Calculated properties

PBEsol gives AgAuAl [Fmm2] a V/N of 16 Å3/atom. rVV10 gives TiW₃S₇Te [P3m1, No. 156] a V/N of 20 Å3/atom. r2SCAN predicts that Cd₅HgS₅Se [Cm, No. 8] has a V/N of 26 Å3/atom. r2SCAN predicts that L12 Au₃Cu (+1% equibiaxial strain in (110)) has a V/N of 16 Å3/atom. When unstrained Au3Cu (Pm-3m) is measured, the volume is 15.76 Å³/atom (diffraction). HSE06 gives MnCoIn [I4mm] a V/N of 16 Å3/atom. MACE-MPA-0 (machine-learned potential) gives YCuO₃ [R3̄c, No. 167] a V/N of 11 Å3/atom. PET-OMat-S (machine-learned potential) gives AuAgPd₂In₂ [P3m1, No. 156] (+2% equibiaxial strain in (0001)) a V/N of 18 Å3/atom. r2SCAN predicts that LaInS2 [R-3m] (+3% biaxial strain in the (0001) plane) has a V/N of 30 Å3/atom. r2SCAN gives Pd₅Ag₄ [C2/m, No. 12] a V/N of 16 Å3/atom. SevenNet-0 (machine-learned potential) gives LaDyCu₂Si₂ [P3̄m1, No. 164] a V/N of 20 Å3/atom. LDA predicts that tricesium hexafluoroaluminate [I4/mmm, No. 139] has a V/N of 18 Å3/atom. Measurements on Cs3AlF6 (Fm-3m) find a volume of 20.26 Å³/atom (diffraction). r2SCAN gives copper chromate [Cmcm, No. 63] (remark: doubtful: this method may have relaxed the cell to another structure than the given one) a V/N of 12 Å3/atom. PBEsol predicts that LiCa2AgCl6 [R3] (-1% biaxial strain in the (0001) plane) has a V/N of 23 Å3/atom. MACE-MPA-0 (machine-learned potential) predicts that Ti₂Al [Cmcm, No. 63] has a V/N of 17 Å3/atom. r2SCAN+D3(BJ)-ATM predicts that Hf3TiPd12 [P-3m1] has a V/N of 15 Å3/atom. EAM (force field) gives Co₅CuTi₆ [Cmmm, No. 65] (+2% equibiaxial strain in (100)) a V/N of 15 Å3/atom. r2SCAN gives ordered Pd₂In₀.₅Ga₂.₅ [Cm, No. 8] a V/N of 17 Å3/atom. r2SCAN gives CGe₁₃Si₂ [P3m1, No. 156] (+2% equibiaxial strain in (0001)) a V/N of 22 Å3/atom. rev-vdW-DF2 predicts that Mn3Ge [Pm-3n] has a V/N of 11 Å3/atom. r2SCAN predicts that Ni₆ZnIn [P6̄m2, No. 187] (spin polarisation off) has a V/N of 12 Å3/atom. r2SCAN+rVV10 gives VSn₂S₅Se [P3m1, No. 156] a V/N of 22 Å3/atom. PBEsol predicts that CaNi₂Pd₂Pb₆ [Amm2, No. 38] has a V/N of 22 Å3/atom. PBEsol predicts that Au₅InS₄ [P1̄, No. 2] has a V/N of 21 Å3/atom. r2SCAN predicts that AgSbSeS [R3m, No. 160] has a V/N of 23 Å3/atom.